Calculated properties

Task: estimate the WC result for Pd3Zn (Pm-3m) (-1.5% biaxial strain in the (001) plane) (remark: without LO-TO splitting).
Answer: highest-frequency Γ mode without LO–TO splitting 236 cm⁻¹

Task: estimate the PET-OMAD-S (machine-learned potential) result for Sn<sub>2</sub>CuIn (P4/mmm) (remark: doubtful: it relaxed to a cell whose proportions differ from the given one's by over 8%; without LO-TO splitting).
Answer: highest-frequency Γ mode without LO–TO splitting 137 cm⁻¹

Task: estimate the r2SCAN result for CaMgBiH (P4/nmm) (remark: without LO-TO splitting).
Answer: highest-frequency Γ mode without LO–TO splitting 775 cm⁻¹

Q: What does r2SCAN give for Al<sub>5</sub>N<sub>2</sub>P<sub>2</sub>Sb (R3m) (remark: without LO-TO splitting)?
A: The highest-frequency Γ mode without LO–TO splitting is 721 cm⁻¹.

Task: estimate the r2SCAN result for RbCd<sub>4</sub>P<sub>2</sub>Sb (R-3m) (remark: without LO-TO splitting).
Answer: highest-frequency Γ mode without LO–TO splitting 267 cm⁻¹

Task: estimate the BEEF-vdW result for MoCo (P4/mmm) (-1% (001) biaxial strain) (remark: without LO-TO splitting).
Answer: highest-frequency Γ mode without LO–TO splitting 236 cm⁻¹

Task: estimate the PBEsol result for ZnN6 (C2) (+2% uniaxial strain along [100]) (remark: without LO-TO splitting).
Answer: highest-frequency Γ mode without LO–TO splitting 2219 cm⁻¹

Q: What does HSE06 give for rock-salt InN (Fm-3m) (+3% uniaxial strain along [110]) (remark: without LO-TO splitting)?
A: The highest-frequency Γ mode without LO–TO splitting is 337 cm⁻¹.
As measured, InN (F-43m) has a highest zone-centre phonon of 457 cm⁻¹ (film, Raman scattering).